| formula | symmetry | case | method | remark | result | experiment |
|---|---|---|---|---|---|---|
| ordered Cd$_{0.5}$Zn$_{0.5}$Se$_{0.5}$Te$_{0.5}$ | R3m | P$_{Se}$ defect, with 14.3% phosphorus | HSE | - | calculated widest gap near the Fermi level 0.917 eV; calculated gap between filled and empty levels 0.000 eV | - |
| Tl$_{2}$HgGeTe$_{4}$ | I$\bar{4}$2m | (100) surface plane, 12.5 Å thick layer | HISS+SOC | - | calculated smallest direct gap 1.087 eV | - |
| hexagonal CrSi$_{2}$ | - | Au$_{Si}$ defect, 1/18 substitution | SevenNet-l3i5 (machine-learned potential) | - | substitution energy 1.95 eV | - |
| VRh2Ga | I4/mmm | neutral Ga-on-V antisite, 32-atom cell | GGA-PBEsol | - | density of states within about 0.4 eV of the Fermi level 0.812 states/eV per atom; spin polarisation near the Fermi level 4.20 %; net spin moment of the cell 0.449 μB; largest spin moment on one atom 0.241 μB | - |
| HfCu$_{2}$ | P6/mmm | (11$\bar{2}$0) surface plane, 8.4 Å thick layer | HSE | doubtful: it includes the strain energy of another functional's geometry | surface energy 1.98 J/m² | - |
| HfS$_{3}$ | P2$_{1}$/m | - | r2SCAN+D3(BJ) | - | lattice constant a 5.104 Å; lattice constant b 3.595 Å; lattice constant c 8.968 Å | a = 5.114, b = 3.608, c = 8.974 Å (monoclinic ZrSe3-type, powder XRD, on the paper's own axes) |
| Sc$_{2}$ZrN$_{3}$ | P$\bar{3}$m1 | (10$\bar{1}$0) surface plane, 8.3 Å thick layer | GGA-PBEsol | - | density of states within about 0.2 eV of the Fermi level 0.328 states/eV per atom | - |
| In5Ga2P6As | Cm | - | GGA-PBEsol | - | bulk modulus 69 GPa | - |